Calculated properties

compound; space group; functional; G-modulus [GPa]; elastic modulus (E) [GPa]; experimental value
Na4Zn3V3O12Cl; R3c; r²SCAN; 14; 37; -
AlSiPN4; P2_1/m; r²SCAN; 109; 281; -
Sc3SeS2; P-3m1; r²SCAN; 55; 139; -
Zn2CoMn9N12; P-3m1; r²SCAN; 129; 325; -
ScVO4; P2/c; r²SCAN; 44; 121; -
CaCu4As2; R-3m; r²SCAN; 21; 58.6; -
diopside (CaMgSi2O6); C2/c; r²SCAN; 74; 182; shear modulus 67 GPa (clinopyroxene, 298 K), Young's modulus 170 GPa (diopside, sintered bioceramic)
Nb2MoBe2C4; R-3m; r²SCAN; 214; 515; -
Sc4N3; C2/m; r²SCAN; 118; 284; -
Cu2GaAlO4; C2/m; r²SCAN; 76; 201; -
CsLiMoO4; F-43m; r²SCAN; 14; 37; -
NaB12; Fm-3m; r²SCAN; 79; 209; -
Pd2Ga2O7; P2/m; r²SCAN; 73; 189; -
Cs2Hg2ZnTe4; Ibam; r2SCAN+rVV10; 10; 26; -
ZrTi4N4; I4/m; r²SCAN; 141; 354; -
Ca2Nd2TeSe3; I4/mmm; r²SCAN; 36; 90; -
TiW7; P4/mmm; r²SCAN; 134; 347; -
Sr2Mg4InGa3N8; P2/m; r²SCAN; 64; 164; -
ordered Hf0.2Ti0.8N; I4/m; r²SCAN; 183; 452; Hf0.2Ti0.8N (alloy, Fm-3m): Young's modulus 447 GPa (film, Berkovich nanoindentation)
Ru4Nb10O7; P4/mmm; r²SCAN; 123; 316; -
Al4Si3O12; Pnma; r²SCAN; 88; 203; -
TlSc2PS2; P-3m1; r²SCAN; 41; 102; -
K3LiTe; P-6m2; r²SCAN; 4; 10; -
NaGaSi3As2; R3m; r²SCAN; 27; 68; -